Task: estimate the HSE06 result for TlAgRb$_2$F$_6$ in C2/m (ε_[100] = +1%, uniaxial).
Answer: average volume per atom 18.8 A^3/atom

Task: estimate the PET-MAD-S 1.6 (machine-learned potential) result for CuRb$_2$Po$_2$ in Ibam ((001) in-plane biaxial strain of +1.5%, no out-of-plane cell relaxation).
Answer: strain energy 1.940 meV atom⁻¹ and mean in-plane stress σ$_∥$ (positive = tensile) 0.506 GPa

Task: estimate the PBEsol result for PtCo$_2$ in Cmcm (-3.6% axial strain along [100] at fixed cross-section).
Answer: strain energy 20.55 meV atom⁻¹ and uniaxial stress (tension positive) -15.71 GPa

Q: What does r2SCAN give for Co$_2$Mo$_2$W in I4mm?
A: The D(E) averaged from about 0.2 eV below to about 0.2 eV above E$_F$ is 0.518 states/eV per atom, the spin polarisation of the electronic states near the Fermi level is -43.48 % and the maximum site-projected spin moment is 1.280 μ_B.

Task: estimate the vdW-DF-cx result for AlAgNiTi in F$\bar{4}$3m.
Answer: calculated energy gap 0.00 eV

Task: estimate the r2SCAN result for YAl$_{2}$BN$_{4}$ in P2/m.
Answer: calculated min. direct gap 1.463 eV

Task: estimate the r2SCAN result for Ga$_2$In$_3$As$_3$Sb$_2$ in I$\bar{4}$m2.
Answer: average volume per atom 28.7 A^3/atom

Q: What does PBEsol give for Ga$_2$Pd$_9$Ta in I4/mmm (ordered I4/mmm structure with 67% unlike-atom pairs)?
A: The ΔH$_f$ is -0.52 eV atom⁻¹.

Q: What does PET-OMat-S (machine-learned potential) give for Pt$_3$V$_2$ in Cmcm?
A: The average volume per atom is 14.6 A^3/atom.

Q: What does PET-OMat-S (machine-learned potential) give for Ta$_8$Sb in I4/mmm?
A: The ΔH$_f$ is -0.01 eV atom⁻¹.

Task: estimate the r2SCAN result for Ga$_2$CS in I$\bar{4}$2d (remark: doubtful).
Answer: Poisson's ratio (Voigt–Reuss–Hill average) 0.244 and speed of sound (longitudinal, polycrystalline) 6.587 km/s

Q: What does HSE06+BSE give for LuF$_3$ (lutetium fluoride) in Pmmn (remark: doubtful)?
A: The exciton binding energy (lowest direct state) is 2.601 eV, the optical gap (lowest bright exciton) is 6.216 eV and the n$_{BSE}$(589 nm) is 1.729.
When LuF3 (Pnma) is measured, the refractive index is 1.525 (at 589 nm, only one index listed).

Q: What does TM give for C15 Cr$_2$Nb?
A: The calculated energy gap is 0.00 eV.

Q: What does HSEsol give for AgGaS2 in R3m (on the lattice of AgAlS2)?
A: The energy at which optical absorption first reaches 10 per micrometre is 3.132 eV, the R at 589 nm is 25.96 %, the refractive index n (λ = 589 nm) is 3.077, the extinction coefficient at 589 nm is 0.043, the refractive index n (λ = 193 nm) is 2.231 and the extinction coefficient at 193 nm is 1.709.
As measured, unstrained AgGaS2 (chalcopyrite, I-42d) has a refractive index of 2.4 (mid-infrared).

Task: estimate the rMS-RPBEl result for Ga$_2$ZnCuAu$_4$ in P4/mmm.
Answer: average volume per atom 15.6 A^3/atom

Task: estimate the HSE06 result for Mg$_2$FeH$_6$ (magnesium iron hydride) in Fm$\bar{3}$m.
Answer: average volume per atom 7.1 A^3/atom
Experimentally, it has a volume of 7.38 Å³/atom (diffraction).

Task: estimate the r2SCAN+rVV10 result for Se2S in P1 (-3.6% biaxial strain in the (001) plane).
Answer: effective mass of electrons 0.32 m_e

Task: estimate the WC result for CuAg$_7$ in C2/m.
Answer: D(E) averaged from about 0.2 eV below to about 0.2 eV above E$_F$ 0.257 states/eV per atom

Task: estimate the HSE06 result for Zn3STe2 in I212121.
Answer: calculated energy gap 0.66 eV

Task: estimate the SevenNet-l3i5 (machine-learned potential) result for MnSiN$_2$ (manganese silicon nitride) in P6$_3$/mmc (remark: not the ground state; doubtful: it relaxed to a cell whose proportions differ from the given one's by over 8%).
Answer: minimum optical phonon frequency ω$_{min}$ at the Γ point (imaginary modes negative) 73.37 cm^-1

Q: What does PET-OMat-S (machine-learned potential) give for AlGd$_3$ in P4mm (remark: not the ground state)?
A: The average volume per atom is 27.8 A^3/atom.

Task: estimate the MACE-MPA-0 (machine-learned potential) result for Sn$_3$AlLa$_{12}$ in P4/mmm.
Answer: minimum optical phonon frequency ω$_{min}$ at the Γ point (imaginary modes negative) 33.23 cm^-1

Task: estimate the PBEsol result for LiVS2 in C2/m.
Answer: ΔH$_f$ -1.18 eV atom⁻¹

Task: estimate the vdW-DF2 result for Co$_7$GeSi$_6$ in P4/mmm.
Answer: D(E) averaged from about 0.4 eV below to about 0.4 eV above E$_F$ 0.640 states/eV per atom, spin polarisation of the electronic states near the Fermi level -25.70 % and maximum site-projected spin moment 0.526 μ_B

Task: estimate the mBEEF result for Pb$_3$Ir$_4$FeLa$_2$ in P$\bar{4}$m2.
Answer: net magnetic moment μ 0.31 μB per atom

Task: estimate the PBEsol result for UPdAs2 in P4/nmm.
Answer: a-axis lattice constant 3.941 Å, lattice parameter c 9.336 Å, theoretical density 11.32 g/cm³ and mean nearest-neighbor separation 2.742 Å

Task: estimate the MACE-MPA-0 (machine-learned potential) result for In2Sc3N5 in R3m.
Answer: minimum optical phonon frequency ω$_{min}$ at the Γ point (imaginary modes negative) 55.68 cm^-1

Q: What does WC give for PbMoV$_2$ in Ama2 (remark: doubtful: it includes the strain energy of another functional's geometry)?
A: The ΔH$_f$ is 0.26 eV atom⁻¹.

Task: estimate the MACE-MPA-0 (machine-learned potential) result for Ti$_2$HfN$_3$ in P2$_1$/m (remark: without LO-TO splitting).
Answer: highest-frequency Γ mode without LO–TO splitting 552 cm^-1

Task: estimate the PET-OMat-S (machine-learned potential) result for CdMg$_3$RbP$_3$ in Pmm2.
Answer: compression modulus 29 GPa

Task: estimate the HSE03 result for MnFe$_2$ in C2/m.
Answer: net magnetic moment μ 0.00 μB per atom

Q: What does r2SCAN give for ZrTiN2 in C2/m?
A: The D(E) averaged from about 0.2 eV below to about 0.2 eV above E$_F$ is 0.400 states/eV per atom.